Compound	Symmetry	Case	Method	Calculated band gap [eV]	experiment
potassium tetrachloroiodate(III)	I4/mcm	-	DD-RSH-CAM with spin-orbit coupling	4.7	-
rosiaite (lead metaantimonate)	-	-	HSE06	3.3	optical gap 3.54 eV (taking the edge as indirect, at an unstated temperature, by diffuse reflectance, on a powder)
BaCdO2	Cmcm	start: HSE06	G₀W₀@HSE06 with spin-orbit coupling	3.1	-
CsHgBr3	P3121	-	HSE06	2.1	CsHgBr3 (trigonal noncentrosymmetric, P32): band gap 3.0 eV (powder, UV-vis diffuse reflectance)
YB3O6	P1	-	r2SCAN	5.8	-
Cd2SiS4	I-42m	-	r2SCAN	2.6	-
Lu2HgO2Cl4	P-3m1	start: r²SCAN	GW (G₀W₀@r2SCAN)	4.5	-
α-lithium metagallate	-	-	HSE06	6.0	LiGaO2 (orthorhombic, Pna21): band gap 5.6 eV